DFT results

In the lab, Pd (Fm-3m) shows a volume of 14.71 Å³/atom (diffraction). According to PBE, dhcp Pd has a V/N of 15.4 Å3/atom.

According to PBEsol, CoCuSn2 (space group No. 164) has a V/N of 17.3 Å3/atom.

At the PBE+D3(BJ) level, ZnGeO3 (space group C2/m) shows a V/N of 10.8 Å3/atom.

According to LDA, ZrPtGe2 (space group Pmma) has a V/N of 16.8 Å3/atom.